Simulation summary

Formula  Symmetry  Theory  Result  lab value
alpha-Mg2SiO4  -  DFT-PBEsol  shear modulus 77 GPa; E 192 GPa  shear modulus = 81.6 GPa (300 K, isotropic average), Young's modulus = 198 GPa (296 K, from the bulk modulus and Poisson's ratio measured by Chung)
(010) Mn11Sb8 surface  #31  DFT-r2SCAN  surface energy σ 0.51 J m-2  -